formula & symmetry & system & theory & result & expt. \\
\hline
hcp caesium & - & - & PBE & lattice constant a 5.540 Å; lattice constant c 8.834 Å; density 1.880 g/cm³; mean distance to the nearest neighbour 5.453 Å; shortest distance between two atoms 5.453 Å & Cs (bcc, Im-3m): density = 1.87 g/cm³ (298 K) \\
tetragonal MgNiH$_{2}$ & #123 & Cd-for-Mg substitution (Cd$_{Mg}$), under +1% of biaxial strain in the (001) plane (on the ordered crystal's own axes), 1 in 8 & PBEsol & lattice constant a 3.285 Å; lattice constant c 3.185 Å; mean distance from the doped site to its 8 nearest neighbours 2.499 Å; change in volume per atom 1.961 % & - \\
rhombohedral indium gallium zinc oxide & #160 & Ge-for-Ga substitution (Ge$_{Ga}$), 1 in 4 & PBEsol & lattice constant a 3.335 Å; lattice constant c 25.75 Å; mean distance from the doped site to its 5 nearest neighbours 1.881 Å; change in volume per atom 1.193 % & - \\
tetragonal stannic oxide & #137 & - & PBE & lattice constant a 3.593 Å; lattice constant c 5.533 Å & - \\
triclinic In$_{7}$GaAsSb$_{7}$ & #1 & Se-for-Sb substitution (Se$_{Sb}$) (site 2 of 7), 1 in 14 & PBEsol & lattice constant a 4.555 Å; lattice constant b 7.858 Å; lattice constant c 14.94 Å; mean distance from the doped site to its 4 nearest neighbours 2.788 Å; change in volume per atom -0.228 % & - \\
orthorhombic CoNi$_{3}$Si$_{8}$ & #65 & Au-for-Ni substitution (Au$_{Ni}$) (site 1 of 2), 1 in 6 & PBEsol & lattice constant a 7.654 Å; lattice constant b 10.97 Å; lattice constant c 3.825 Å; mean distance from the doped site to its 8 nearest neighbours 2.491 Å; change in volume per atom 4.689 % & - \\
trigonal In$_{2}$Ga$_{6}$TeSe$_{7}$ & #156 & - & PBE+D3(BJ) & lattice constant a 3.875 Å; lattice constant c 32.41 Å & - \\
Na3As-type trisodium antimonide & - & - & PBEsol & lattice constant a 5.309 Å; lattice constant c 9.441 Å & a = 5.36, c = 9.5 Å (α, hexagonal) \\
HfTiSe4 & P-3m1 & - & PBE+D3(BJ) & lattice constant a 3.607 Å; lattice constant c 11.89 Å & - \\
B2 TiZn & #221 & - & PBEsol & lattice constant a 3.099 Å & a = 3.146 Å (B2 (CsCl type)) \\
Ni3Sn2Bi2 & C2/m & - & PBEsol & lattice constant a 12.48 Å; lattice constant b 4.086 Å; lattice constant c 5.354 Å; density 10.39 g/cm³; mean distance to the nearest neighbour 2.611 Å; β of the conventional cell 103.2 ° & - \\
trigonal Zn$_{2}$PBr & #156 & As-for-P substitution (As$_{P}$), 1 in 9 & r2SCAN & lattice constant a 3.996 Å; lattice constant c 6.989 Å; mean distance from the doped site to its 4 nearest neighbours 2.372 Å; change in volume per atom 0.773 % & - \\
tetragonal BaSrZr$_{2}$O$_{6}$ & #121 & Nb-for-Zr substitution (Nb$_{Zr}$), 1 in 8 & r2SCAN & lattice constant a 5.838 Å; lattice constant c 8.383 Å; mean distance from the doped site to its 6 nearest neighbours 2.040 Å; change in volume per atom -0.698 % & - \\
cubic ScTaMo$_{4}$ & #216 & Hf-for-Sc substitution (Hf$_{Sc}$), 1 in 4 & PBE & lattice constant a 7.501 Å; mean distance from the doped site to its 16 nearest neighbours 3.145 Å; change in volume per atom -0.011 % & - \\
rhombohedral lithium chloride & #166 & S-for-Cl substitution (S$_{Cl}$), under +1% of biaxial strain in the (111) plane, 3.7% S & PBEsol & lattice constant a 3.614 Å; lattice constant c 8.681 Å; mean distance from the doped site to its 6 nearest neighbours 2.553 Å; change in volume per atom -0.528 % & - \\
trigonal ScGe$_{2}$SbTe$_{5}$ & #156 & Ga-for-Ge substitution (Ga$_{Ge}$) (site 2 of 2), 1 in 8 & rev-vdW-DF2 & lattice constant a 4.202 Å; lattice constant c 17.11 Å; mean distance from the doped site to its 6 nearest neighbours 3.023 Å; change in volume per atom -0.283 % & - \\
rhombohedral GaBSb$_{2}$ & #160 & Sn-for-Sb substitution (Sn$_{Sb}$) (next to 3 B and 1 Ga), 1 in 14 & PBEsol & lattice constant a 3.958 Å; lattice constant c 20.17 Å; mean distance from the doped site to its 4 nearest neighbours 2.434 Å; change in volume per atom -0.846 % & - \\
bcc elemental iron & - & Hf at a substitutional site (Hf$_{Fe}$), 6.25% Hf & PBE & lattice constant a 2.889 Å; mean distance from the doped site to its 8 nearest neighbours 2.575 Å; change in volume per atom 4.949 % & - \\
Cu2AlGaO4 & P-3m1 & - & PBEsol & lattice constant a 2.912 Å; lattice constant c 11.37 Å & - \\
tetragonal tellurium(IV) oxide & #96 & - & PBE & lattice constant a 4.976 Å; lattice constant c 7.629 Å & a = 4.79 Å (α (paratellurite), single crystal) \\
tetragonal SrPd$_{2}$Ge$_{2}$ & #139 & - & PBEsol & lattice constant a 4.360 Å; lattice constant c 10.24 Å & a = 4.42, c = 10.104 Å (powder XRD) \\
orthorhombic Fe$_{3}$Co$_{2}$Ni$_{7}$ & #25 & - & PBEsol & lattice constant a 3.479 Å; lattice constant b 3.491 Å; lattice constant c 10.46 Å & - \\
orthorhombic Co$_{4}$HfZrSi$_{4}$ & #65 & Ge-for-Si substitution (Ge$_{Si}$) (site 1 of 2), 8.33% Ge & PBE & lattice constant a 5.292 Å; lattice constant b 9.671 Å; lattice constant c 5.291 Å; mean distance from the doped site to its 5 nearest neighbours 2.320 Å; change in volume per atom 0.699 % & - \\
cubic sodium iodide & #225 & - & PBEsol & lattice constant a 6.392 Å; density 3.812 g/cm³; mean distance to the nearest neighbour 3.196 Å; shortest distance between two atoms 3.196 Å & a = 6.46 Å (300 K), density = 3.67 g/cm³ (nominal density) \\